Computed values

Pt₂ZnSi₂ (C2/m) was studied in optB88-vdW, where its electronic density of states near the Fermi level (within about 0.2 eV) equals 0.288 states/eV per atom.
An ultrathin sheet of Zr₂Sn₃S₃Se₇ (Cm) (1 layer) was studied in r2SCAN+D3(BJ), where its calculated smallest direct gap equals 0.904 eV.
The (100) surface of In4GaAs5 (I-4) (14.2 Å film) was studied in HSE06, where its calculated smallest direct gap equals 1.330 eV. Experimentally, In0.8Ga0.2As (alloy, zinc blende, F-43m) has a band gap of 0.51 eV (film, 300 K, photoluminescence).
Cr₂₃C₆ (Fm3̄m) was studied in HSEsol, where its electronic density of states near the Fermi level (within about 0.4 eV) equals 0.485 states/eV per atom.
Within r2SCAN, Y substituting for Sr in Ba₅Sr₄Ca₄ (P1̄) (1 in 8) is found to have an a-axis lattice constant of 4.849 Å, a lattice constant b of 12.46 Å, a c of 12.08 Å, a mean dopant–neighbour distance over the 14 closest atoms of 4.306 Å and a relative change in mean atomic volume of -2.643 %.
Nb substituting for Ta in TaIr (I41/amd) (1 in 18) was studied in PBEsol, where its electronic density of states near the Fermi level (within about 0.4 eV) equals 0.604 states/eV per atom.
A (100) slab of Cr₄Ru (I4/m) (6.4 Å film) was studied in HSE12s, where its electronic density of states near the Fermi level (within about 0.2 eV) equals 0.732 states/eV per atom.
Within r2SCAN, V3PtN (Pm-3m) is found to have an a-axis lattice constant of 3.910 Å.
Within N12, a (0001) slab of Mg₃Hf₃Zr (P6₃/m) (7.4 Å film) is found to have a calculated band gap E_g of 0.0 eV.
Within PBEsol, the (110) surface of YSc2InN4 (Imma) (4.6 Å film) is found to have an electron affinity χ of 2.5 eV.
Ca substituting for Sn in LiNbO3-type ZnSnO₃ (R3c) (1 in 8) was studied in r2SCAN, where its net μ_spin per cell equals 2 μ_B and its maximum local spin moment equals 0.208 μ_B.
A (112̄0) slab of Zr₂GaC (R3m) (9.9 Å film) was studied in vdW-DF3-opt1, where its electronic density of states near the Fermi level (within about 0.2 eV) equals 0.614 states/eV per atom.
K₃InBr₄ (I4/mmm) was studied in LDA, where its m_h* (harmonic average over directions) equals 0.443 m0.
Within HISS, a (010) slab of Mg₂Cd₂HgS₅ (Cm) (6.1 Å film) is found to have an IP of 6.9 eV.
The neutral Cu vacancy in Ti₆MoCu (I4/mmm) (32-atom cell, from the pure elements) was studied in r2SCAN+SOC (remark: doubtful: it includes the strain energy of another functional's geometry), where its formation enthalpy equals 1.8 eV.
Within HISS, a thin (100)-oriented layer of Pd₅Au₇ (about 13 Å thick ({10-12} on the underlying hexagonal axes), with Ni for the outermost Au) is found to have a net magnetization of 0.1 Bohr magnetons per atom.
BaAl4O7 (P63/m) was studied in HSE06, where its volume per atom equals 12 Å3/atom.
Y substituting for Zr in LiZrPdAl (F4̄3m) (1 in 8) was studied in r2SCAN, where its substitution energy E_sub equals 0.4 eV.
1T-VS₂ was studied in r2SCAN, where its electronic density of states near the Fermi level (within about 0.4 eV) equals 0.547 states/eV per atom, its spin polarization near the Fermi level equals 69.11 % and its maximum local spin moment equals 1.090 μ_B.
AgCuZnGeTe₄ (I4̄) was studied in PBEsol, where its elastic constant C33 equals 67.89 GPa, its elastic constant C44 equals 27.29 GPa and its Poisson's ratio (Hill) equals 0.336.
Within r2SCAN, Ga3Al3N2P4 (Pm) is found to have an a-axis lattice constant of 6.260 Å, a lattice constant b of 3.617 Å and a c of 8.843 Å.
The neutral Sc vacancy in MgSc₂Al₉ (P4/mmm) (48-atom cell, from the pure elements) was studied in BEEF-vdW (remark: doubtful: it includes the strain energy of another functional's geometry), where its formation enthalpy equals 2.2 eV.
An ultrathin sheet of InGa₃Te₂Se₂ (Cm) (1 layer) was studied in r2SCAN+D3(BJ), where its cleaving energy equals 0.2 J/m².
Within r2SCAN, an ultrathin sheet of MnPdO₄ (C2/m) (1 layer) (remark: not the ground state) is found to have an electron affinity χ of 6.6 eV.